Simulation summary

Ga₂SbSe₄ in I4/m, no. 87; SCAN (remark: doubtful: it includes the strain energy of another functional's geometry); formation energy -0.38 eV/atom
V₃W in Fm-3m, no. 225; PET-OMat-S (machine-learned potential) (remark: without LO-TO splitting); highest zone-center phonon frequency 277 cm-1
CaZn2TeO6 in R3; RPA@r²SCAN; formation energy -1.90 eV/atom
Bi₄P₂Se₃S in Cm, no. 8; r2SCAN; volume 27.3 Å³/atom
TiSi₂C₃ in P3m1, no. 156; PBEsol; bulk modulus 201 GPa
orthorhombic perovskite potassium niobate, -1.6% biaxial strain in the (010) plane; r2SCAN (remark: without LO-TO splitting); highest zone-center phonon frequency 601 cm-1; vs measured: unstrained KNbO3 (orthorhombic perovskite, Amm2): highest zone-centre phonon = 600 cm⁻¹ (ceramic, 300 K, Raman)
BaAg₂Si₂ in I4/mmm, no. 139; PBEsol+D3(BJ); formation energy -0.34 eV/atom
LiTaIrAl in F-43m, no. 216, +3% biaxial strain in the (001) plane; PBEsol; energy relative to the unstrained cell 20.93 meV/atom; mean in-plane stress, positive in tension 7.821 GPa
Na₂YSbO₄ in P2/m, no. 10; r2SCAN; volume 14.0 Å³/atom
YbWO4 in Cmmm; PET-OMat-S (machine-learned potential); shear modulus (Hill average) 78.50 GPa; Young's modulus (Hill average) 206.3 GPa; Poisson's ratio (Hill average) 0.314; longitudinal speed of sound in a polycrystal 5.703 km/s; transverse speed of sound in a polycrystal 2.969 km/s; elastic Debye temperature 419.8 K
vanadium monoselenide (VSe) in P6₃/mmc, no. 194, -2.4% biaxial strain in the (0001) plane, other dimensions held; HSE06 (remark: not the ground state); net magnetic moment 1.50 μB/atom
Sn2TiS2Se4 in P-3m1, +3% biaxial strain in the (0001) plane, other dimensions held; HSE06+D3(BJ); calculated band gap 0.82 eV
B₄P₃N in Imm2, no. 44; r²SCAN+rVV10; hole mass (harmonic mean over directions) 0.338 m_e; highest zone-centre vibration of the computed cell 1175 cm⁻¹
SrMg₃SnN₄ in Cm, no. 8, +0.75% biaxial strain in the (001) plane; HSE06; volume 14.2 Å³/atom
AlTi in Cmme; PBEsol (remark: doubtful: it relaxed to a cell whose proportions differ from the given one's by over 8%); resistivity times mean free path, ρλ (in the basal plane) 10.04 10⁻¹⁶ Ω m²; resistivity times mean free path, ρλ (along c) 11.91 10⁻¹⁶ Ω m²
ThNF in R-3m; PBEsol; static dielectric constant 19.0